SnSiO4 [C2] | DFT (PBE) | volume: 18.4 Å3/atom
W3Re [Immm] | EAM (force field) | volume: 15.1 Å3/atom
Zn3Al2Si3N8 [Pm] | DFT-LDA | volume: 10.1 Å3/atom
Hf5Te4 [I4/m] | PET-OMAD-S (machine-learned potential) | volume: 23.4 Å3/atom
Rb2LiInCl6 [Fm-3m] | DFT (PBEsol) | volume: 25.7 Å3/atom
PdGa2Al2Ge [R3m] | PET-OMat-S (machine-learned potential) | volume: 18.9 Å3/atom
PdNiGeSi [Pmn2_1] | DFT (PBE) | volume: 14.5 Å3/atom
face-centered cubic palladium | DFT (PBE) | volume: 15.3 Å3/atom [experiment: volume 14.75 Å³/atom (diffraction)]
Nb6BC3 [Amm2] | DFT (PBEsol) | volume: 11.9 Å3/atom
face-centered cubic metallic silver | DFT-LDA | volume: 16.0 Å3/atom [experiment: volume 17.05 Å³/atom (293 K, diffraction)]
SiGe3O8 [C2] | DFT (PBE) | volume: 15.6 Å3/atom
InAlGa3Sb5 [Pm] | PET-OMat-S (machine-learned potential) | volume: 31.3 Å3/atom
HfNb2Mo3N6 [P-62m] | DFT (PBEsol) | volume: 10.4 Å3/atom
YSc2AlGa2N6 [Pmm2] | DFT (PBE) | volume: 11.2 Å3/atom
MoFePt2 [P4/mmm] | DFT (PBEsol) | volume: 14.2 Å3/atom
Mn2CoNi [P4/mmm] | DFT (PBEsol) | volume: 11.5 Å3/atom
ZrWN2 [P-6m2] | PET-OMAD-S (machine-learned potential) | volume: 12.5 Å3/atom
rhombohedral LaGaO3 [R-3c] | DFT (PBE) | volume: 12.2 Å3/atom [experiment: volume 11.91 Å³/atom (diffraction)]
HfZr3CN3 [Amm2] | DFT (r2SCAN) | volume: 12.2 Å3/atom
NaLaZr2O6 [Imm2] | DFT (r2SCAN) | volume: 13.5 Å3/atom
ZrSn2GeSi2N8 [Pm] | MACE-MPA-0 (machine-learned potential) | volume: 13.8 Å3/atom
W2CoB2 [Immm] | DFT (PBEsol) | volume: 10.1 Å3/atom [experiment: volume 10.26 Å³/atom (diffraction)]
Mg3CdO4 [Pm-3m] | CHGNet 0.3.0 (machine-learned potential) | volume: 11.0 Å3/atom
AlIn3 [I4/mmm] | PET-MAD-S 1.6 (machine-learned potential) | volume: 23.5 Å3/atom
NaLiH4N2 [Fdd2] | DFT (PBEsol) | volume: 9.0 Å3/atom
GeSiO4 [P2_12_12] | PET-OMat-S (machine-learned potential) | volume: 8.7 Å3/atom
GaBO2S [Ima2] | DFT (PBEsol) | volume: 13.3 Å3/atom
BaSrZrTiO6 [Pmmm] | DFT-LDA | volume: 12.9 Å3/atom
In4Se3S [Cm] | PET-MAD-S 1.6+D3(BJ) (machine-learned potential) | volume: 28.5 Å3/atom
CuGaI4 [C2/m] | vdW-DF-cx | volume: 30.9 Å3/atom [experiment: CuGaI4 (I-4): volume 35.91 Å³/atom (diffraction)]
Ag10P2S8ICl3 [Cm] | MACE-MPA-0 (machine-learned potential) | volume: 23.1 Å3/atom
Li2TaNbO6 [Amm2] | MACE-MPA-0 (machine-learned potential) | volume: 14.7 Å3/atom